crystal & symmetry & lab value & functional & V/N [Å³/atom] \\
\hline
delafossite ScCuO$_2$ & R$\bar{3}$m & volume 12.75 Å³/atom (diffraction) & rigid-ion Morse (force field) & 12.7 \\
Pd3NiS8 & R-3m & - & HSE06+D3 & 18.9 \\
GeSn2C3 & P1 & - & r²SCAN & 18.6 \\
orthorhombic MgZnAgF$_5$ & Cmc2$_1$ & - & HSE & 13.0 \\